Simulation summary

Within HSE, LuCrO3 [Pnma] is found to have a calculated direct band gap of 4.53 eV, a crystal density of 8.60 g/cm3 and an energy above the convex hull of competing phases of -27 meV atom⁻¹.
Within HSE, Ba3In2O6 [I4/mmm] is found to have a calculated direct band gap of 2.84 eV and a calculated Eg^SOC of 2.10 eV. When it is measured, the band gap is 2.8 eV (tetragonal, powder).
ZnGaAlO4 [Imma] was studied in r²SCAN, where its calculated direct band gap equals 3.98 eV.
Within HSE, Li2BiSe3 [P-1] is found to have a calculated direct band gap of 1.54 eV and a calculated Eg^SOC of 1.21 eV.
HgPtTeO6 [P-31c] was studied in HSE, where its calculated direct band gap equals 2.39 eV.
Within r²SCAN, CdSiS3 [Pc] is found to have a calculated direct band gap of 2.76 eV.
Within HSE06+D3, half-Heusler HfNiSn [F-43m] is found to have a calculated direct band gap of 1.49 eV, a crystal density of 10.99 g/cm3 and an energy above the convex hull of competing phases of -147 meV atom⁻¹. Experiment gives it a density of 10.5 g/cm³ (AgAsMg type, powder, X-ray density).
Within HSE, alpha-GaPO4 [P3121] is found to have a calculated direct band gap of 6.80 eV. Measurements on GaPO4 (P3121) find a band gap of 7.1 eV.
SiS [Pnma] was studied in HSE, where its calculated direct band gap equals 1.32 eV.
BiAl(BO3)2 [R-3] was studied in HSE, where its calculated direct band gap equals 5.80 eV.
Within HSE, Zn2SiTe4 [I-4] is found to have a calculated direct band gap of 1.80 eV and a calculated Eg^SOC of 1.32 eV.
Within HSE, Y3NiAlTe7 [P63] is found to have a calculated direct band gap of 1.52 eV.
ZnTa2N4 [Fd-3m] was studied in HSE, where its calculated direct band gap equals 1.16 eV, its crystal density equals 9.65 g/cm3 and its energy above the convex hull of competing phases equals 28 meV atom⁻¹.
FeAl2O4 [Imma] was studied in r2SCAN+U, where its calculated direct band gap equals 2.70 eV.
CaCd3O4 [Cmmm] was studied in HSE, where its calculated direct band gap equals 1.59 eV.
Within HSE, β-Ag2MoO4 is found to have a calculated direct band gap of 3.60 eV. When it is measured, the optical gap is 3.38 eV (the highest of five samples, the lowest being 3.30 eV, at an unstated temperature, by diffuse reflectance, on a powder).
Within r2SCANh, brownmillerite-type Sr2In2O5 is found to have a calculated direct band gap of 2.22 eV, a crystal density of 5.78 g/cm3 and an energy above the convex hull of competing phases of 45 meV atom⁻¹.
Ba3WN4 [Pbca] was studied in HSE, where its calculated direct band gap equals 2.93 eV.
Within HSE, LiGe3SbTe5 [R3m] is found to have a calculated direct band gap of 1.17 eV.
Within HSE, K2NaAlO3 [C2/m] is found to have a calculated direct band gap of 4.73 eV.
KSCN [Pbcm] was studied in HSE, where its calculated direct band gap equals 5.35 eV.
Within HSE06+D3, defect chalcopyrite ZnGa2Te4 [I-4] is found to have a calculated direct band gap of 2.02 eV, a calculated Eg^SOC of 1.34 eV, a crystal density of 5.88 g/cm3 and an energy above the convex hull of competing phases of -19 meV atom⁻¹. Experiment gives it a band gap of 1.35 eV (defect chalcopyrite, 298 K), a band gap of 1.35 eV (defect chalcopyrite, 298 K, structure uncertain) and a density of 5.67 g/cm³ (defect chalcopyrite, structure assignment uncertain).
Na7Al3O8 [P-1] was studied in HSE, where its calculated direct band gap equals 4.60 eV.
Within HSE, YMoF6 [R-3] is found to have a calculated direct band gap of 4.48 eV.
Ag2MgSiTe4 [I-4] was studied in HSE, where its calculated direct band gap equals 1.78 eV and its calculated Eg^SOC equals 1.56 eV.
Within HSE, Tl2NiMn2O6 [R-3] is found to have a calculated direct band gap of 3.39 eV, a crystal density of 5.64 g/cm3 and an energy above the convex hull of competing phases of -36 meV atom⁻¹.
Cs2Al2O(PO4)2 [P-1] was studied in HSE, where its calculated direct band gap equals 6.93 eV.
Within HSE, Ag3SbS4 [I-42m] is found to have a calculated direct band gap of 1.31 eV, a calculated Eg^SOC of 1.28 eV, a crystal density of 4.83 g/cm3 and an energy above the convex hull of competing phases of 6 meV atom⁻¹.
Within HSE, Sr2HfS4 [Pbam] is found to have a calculated direct band gap of 2.39 eV.
Ag2BeSnTe4 [I-42m] was studied in HSE, where its calculated direct band gap equals 0.31 eV.
Within HSE, Ag2PO3F [C2/c] is found to have a calculated direct band gap of 2.70 eV.
YZnAsO [P4/nmm] was studied in HSE, where its calculated direct band gap equals 1.81 eV. In the lab, YZnAsO (P4/nmm) shows a band gap of 1.9 eV (optical).